trigonal ScInAlN3 [P3m1, #156]
functional: DFT-PBEsol
bulk modulus: 213 GPa

tetragonal PdRh [P4/mmm, #123]
functional: DFT-PBEsol
bulk modulus: 248 GPa
experimental value: Rh0.5Pd0.5 (fcc solid solution, Fm-3m): bulk modulus = 223 GPa (300 K, synchrotron XRD in diamond anvil cell)

rock-salt potassium chloride [Fm-3m, #225]
functional: DFT-PBEsol
bulk modulus: 19 GPa
experimental value: bulk modulus = 17.5 GPa (rocksalt, 298 K, isothermal, from compiled compressibilities)

cubic ordered Sn0.375Ge0.625 [P-43m, #215]
functional: DFT-PBEsol
bulk modulus: 55 GPa